Comparing methods with experiment: formation energy

C11b Zr2Cu. Calculations give -0.146 eV/atom with GGA-PBEsol, -0.146 eV/atom with GGA-PBE and -0.121 eV/atom with LDA. In the lab it is -33 kJ/mol, or -0.114 eV per atom (formation enthalpy, by calorimetry) and -32.85 kJ/mol, or -0.1135 eV/atom (formation enthalpy, high-temperature calorimetry).

gamma-Cu9Al4. Calculations give -0.23 eV/atom with r²SCAN. Measurements give -294 kJ/mol, or -0.234 eV/atom (formation enthalpy, 298 K).

TlIO3 (R3m). Calculations give -0.425 eV/atom with HSE, -0.559 eV/atom with r²SCAN and -0.518 eV/atom with GGA-PBE. Experiment gives -267.4 kJ/mol, or -0.5542 eV/atom (formation enthalpy, 298.15 K, evaluated thermochemical data).

WCl2 (Cmce). Calculations give -0.93 eV/atom with r²SCAN. Measurements give -257.3 kJ/mol, or -0.8889 eV/atom (formation enthalpy, 298 K).